[B3LYP] ordered ScGa0.5Al0.5O3 in P-6m2: computed smallest direct gap = 5.514 eV
[GFN1-xTB (tight binding)] WS2 in P6_3/mmc, [11-20] axis strained uniaxially by -1.2%: computed smallest direct gap = 2.179 eV [expt.: unstrained WS2 (P63/mmc): smallest direct gap = 2.0 eV (300 K, A exciton transition energy, exciton binding not added)]
[HSE06@PBE] GaAl2N3 in Immm, [100] axis strained uniaxially by +0.8%: computed smallest direct gap = 4.101 eV [expt.: GaAl2N3 (alloy, P63mc): band gap = 4.87 eV (film, optical transmittance and reflectance)]
[r2SCAN] TiSnS4 in I-4, [001] axis strained uniaxially by +1.5%: computed smallest direct gap = 1.516 eV
[HSE06@PBE] Cd3HgS2Se2 in Cm: computed smallest direct gap = 1.157 eV
[HSE06@PBE] Na2Be2O3 in P21/c, +1.12% shear strain between [001] and [010]: computed smallest direct gap = 6.183 eV
[PBE+D3(BJ)] ordered In0.25Ga0.75Se0.25S0.75 in P3m1, -3% strain along [0001], no Poisson relaxation: computed smallest direct gap = 0.927 eV
[GW (G0W0 from PBE)] ordered Ge0.125Si0.875 in P-43m, [111] axis strained uniaxially by -1%: computed smallest direct gap = 0.778 eV
[SCAN] spinel CdGa2O4 in Fd-3m: computed smallest direct gap = 2.079 eV [expt.: band gap = 3.5 eV (powder, diffuse reflectance)]
[HSE06@PBE] BaCaYBiO6 in F-43m: computed smallest direct gap = 3.738 eV
[PBEsol] ordered Cd0.5Zn0.5S in P3m1, +4.5% equibiaxial strain in (11-20): computed smallest direct gap = 0.810 eV
[PBE0] WMo3Se8 in P-6m2, +3% shear strain between [0001] and [11-20]: computed smallest direct gap = 2.569 eV